Simulation summary

## ZnIn2PbCl6 in R3
DFT (PBEsol) results
static dielectric constant: 27.8

## Ba1 Se3 Zr1 in Pm3̄m
r2SCAN meta-GGA results
density: 5.312 g/cm³
mean distance to the nearest neighbour: 2.848 Å
lattice constant a: 5.260 Å
mean distance from the Se site to its 2 nearest neighbours: 2.630 Å

## Pt1 Sb2 in Fm3̄m
HSE06 hybrid DFT results
lowest optical phonon at the zone centre (negative if imaginary): 109.5 cm⁻¹

## Ir2 Ru1 W1 in I4/mmm
DFT (PBEsol) results
elastic Debye temperature: 463.1 K

## As2 Bi1 Cd2 Sb1 Sn2 in C2, +1.2% [100] uniaxial strain
PBE0 results
calculated band gap: 0.56 eV

## ordered Ta₀.₅Nb₀.₅PtPd₄ in C2/m, +4.5% [100] uniaxial strain
HSEsol+SOC results
calculated band gap: 0.00 eV

## Co1 Cr1 Pt2 in P4/mmm
DFT (PBEsol) results
remark: doubtful
calculated band gap: 0.00 eV

## BaMg2AuZn in I4mm
HSE06 hybrid DFT results
density of states within about 0.2 eV of the Fermi level: 0.608 states/eV per atom

## In2 N4 Zn1 Zr1 in Pm
RPA@r²SCAN results
formation energy: -0.45 eV per atom

## ordered CdGe₀.₅Si₀.₅P₂ in I4̄
PET-OMAD-S (machine-learned potential) results
shear modulus (Hill average): 35.65 GPa
Young's modulus (Hill average): 92.53 GPa
elastic constant C11: 112.4 GPa
elastic constant C12: 60.97 GPa
elastic constant C13: 60.12 GPa
elastic constant C33: 100.1 GPa

## β-TaNO
PET-OMat-S (machine-learned potential) results
volume: 10.9 Å³ per atom
expt.: volume 10.76 Å³/atom (diffraction)

## ordered Sc₀.₅Al₀.₅N in R3̄m, -1.6% [112̄0] uniaxial strain
DFT (PBEsol) results
remark: without LO-TO splitting
highest zone-center phonon: 690 cm⁻¹